Simulation summary

MACE-MPA-0 (machine-learned potential) gives MgZnSc4O8 (F-43m) a V/N of 12 A^3/atom.
DFT (PBEsol) gives GaAlO3 (R3m) (-2% biaxial strain in the (0001) plane) a V/N of 9 A^3/atom.
DFT (PBEsol) gives TlSr2AsCl2 (P-6m2) a near-Fermi-level density of states (DOS, window half-width ≈ 0.2 eV) of 0.635 states/eV per atom.
As measured, FeTe2 (Pnnm) has a volume of 21.44 Å³/atom (diffraction). DFT (LDA) predicts that marcasite FeTe2 (Pnnm) has a V/N of 20 A^3/atom.
When unstrained Pt3V (Cu3Au type, Pm-3m) is measured, the saturation moment per atom is 0.0253 μB (atomically ordered). DFT (PBE) predicts that cubic Pt<sub>3</sub>V (Pm-3m, #221) (in the FePt<sub>3</sub> lattice) has a total magnetic moment per atom of 0.3 μB per atom.
DFT (PBEsol) predicts that D022 Al<sub>3</sub>Ta (uniaxial strain ∥ [110]: -1%) (remark: without LO-TO splitting) has an ω<sub>max</sub>(Γ) of 376 1/cm.
In experiments on SiO2 (P41212) at ambient pressure, the volume is 14.11 Å³/atom (10 K, diffraction). BKS (force field) predicts that SiO2 (P41212) (at 4 GPa) has a V/N of 12 A^3/atom.
DFT (r2SCAN) gives D023 ZrAl3 (I4/mmm) (at 2.5 GPa) a volume change of -2.137 %.
PET-MAD-S 1.6 (machine-learned potential) predicts that rhombohedral ordered Sc<sub>0.75</sub>In<sub>0.25</sub>N (R-3m, #166) (biaxially strained by +1.6% in the (0001) plane, cell otherwise fixed) has a strain energy of 8.876 meV per atom and a half-trace of the in-plane stress tensor (compression negative) of 7.383 GPa.
PBE+D3(BJ) gives an ultrathin sheet of GaS an ionization energy of 6.3 eV.
MACE-MPA-0 (machine-learned potential) gives trigonal AlAs<sub>2</sub>Ga<sub>2</sub>P (P3m1, #156) a ΔE<sub>f</sub> of -0.4 eV/atom.
rVV10 predicts that Na2PtH6 (Fm-3m) has a V/N of 11 A^3/atom.
PBE0 predicts that tetragonal BrClInTl (P4mm, #99) (uniaxial strain ∥ [001]: -1%) has a calculated band gap of 3.0 eV.
r2SCAN+D3(BJ) gives Na4SSe (Amm2) a reciprocal of the direction-averaged inverse hole effective mass of 0.557 mₑ.
DFT (PBE) predicts that CoRh₂CuAl₈ (Cmmm) (under biaxial strain of -3% in the (100) plane) has a V/N of 16 A^3/atom.
As measured, BaO3Sn (Pm-3m) has a volume of 13.87 Å³/atom (diffraction). DFT (PBEsol) gives cubic BaO<sub>3</sub>Sn a V/N of 14 A^3/atom.
rVV10 predicts that AlBCSe (P3m1) has a min. optical phonon freq. at Γ (imag. as negative) of 81.40 1/cm.
In experiments on CdIn2Te4 (I-4), the volume is 34.10 Å³/atom (diffraction). DFT (r2SCAN) gives CdIn2Te4 (Fmm2) a V/N of 36 A^3/atom.
HSE06@PBE gives K2NiF4-type Ba<sub>2</sub>O<sub>4</sub>Pb a calculated minimum vertical band gap of 3.104 eV.
DFT (PBE) predicts that trigonal CeO<sub>3</sub>Sr (P3m1, #156) has a total (electronic + ionic) dielectric constant of 28.
DFT (PBE) gives rhombohedral Al<sub>2</sub>Cu<sub>3</sub>Rh<sub>3</sub> (R-3m, #166) a volumetric mass density of 8.444 g/cm^3, a mean nearest-neighbour distance of 2.533 angstrom, an a of 4.254 angstrom, a c-axis length of 20.83 angstrom and an average distance from the Rh site to its first coordination shell of 2.756 angstrom.
DFT (PBE) predicts that orthorhombic BiO<sub>4</sub>Ta (Cmmm, #65) has a ΔE<sub>f</sub> of -2.1 eV/atom.
r2SCAN+rVV10 predicts that tetragonal Pb<sub>3</sub>S<sub>2</sub>Te (I4/mmm, #139) has a V/N of 29 A^3/atom.
DFT (PBE) gives orthorhombic Nb<sub>2</sub>Se<sub>8</sub>TaV (Cmmm, #65) a V/N of 23 A^3/atom.
When Sn (I41/amd) is measured, the volume is 27.06 Å³/atom (298 K, diffraction). SevenNet-l3i5 (machine-learned potential) predicts that cubic Sn (Ia-3, #206) has a V/N of 32 A^3/atom.
PET-MAD-S 1.6 (machine-learned potential) predicts that Pb3SiS8 (R-3m) (+1.6% biaxial strain in the (0001) plane) has a strain energy of 2.419 meV per atom and a half-trace of the in-plane stress tensor (compression negative) of 0.977 GPa.
DFT (r2SCAN) gives monoclinic Ge<sub>2</sub>Ni<sub>3</sub>PtSi<sub>2</sub> (Pm, #6) a near-Fermi-level density of states (DOS, window half-width ≈ 0.2 eV) of 0.288 states/eV per atom.
DFT (PBE) gives trigonal IrNiRu<sub>2</sub> (P3m1, #156) a c-axis resistivity–mean free path product of 6.767 10⁻¹⁶ Ω m².
DFT (PBEsol) predicts that Ta5VN6 (P-6) (+1% uniaxial strain along [1-100], other dimensions held) has a near-Fermi-level density of states (DOS, window half-width ≈ 0.4 eV) of 0.184 states/eV per atom, a strain energy of 1.698 meV per atom and an axial stress under uniaxial loading (tensile positive) of 5.269 GPa.
hybrid DFT (HSE06) gives monoclinic ordered Sc<sub>0.25</sub>In<sub>0.25</sub>Ga<sub>0.5</sub>N (Pm, #6) (uniaxial strain ∥ [100]: +3%) a calculated minimum vertical band gap of 2.392 eV.
Experiment gives unstrained GaMn3N (cubic, Pm-3m) an ordered moment of 2.34 μB (for Mn, 4.2 K). DFT (LDA) gives cubic GaMn<sub>3</sub>N (Pm-3m, #221) (+5.4% shear, axes [110] and [001]) a near-Fermi-level density of states (DOS, window half-width ≈ 0.2 eV) of 0.752 states/eV per atom, a spin polarization ratio near the Fermi energy of -24.45 % and a largest atomic spin magnetic moment of 1.031 μ_B.
GLLB-SC gives GaScAl2O6 (R3) (-1.5% biaxial strain in the (0001) plane) (remark: doubtful) a reciprocal of the direction-averaged inverse hole effective mass of 2.013 mₑ.